C8H6S2 (P21/c): theory against experiment

### Volume
| source | value | notes |
|---|---|---|
| lab | 11.96 Å³/atom | 173 K, diffraction |
| lab | 11.00 Å³/atom | 100 K, diffraction |
| r²SCAN+D3(BJ)-ATM | 11.57 Å³/atom | calculated |
| r²SCAN+rVV10 | 11.36 Å³/atom | calculated |
| HSE06+D3 | 11.98 Å³/atom | calculated |
| r²SCAN+D3(BJ) | 11.43 Å³/atom | calculated |
| rVV10 | 11.42 Å³/atom | calculated |
| r²SCAN+D4 | 11.55 Å³/atom | calculated |
| HSE06+D3(BJ) | 11.5 Å³/atom | calculated |
| PET-OMat-S+D3(BJ) (machine-learned potential) | 11.63 Å³/atom | calculated |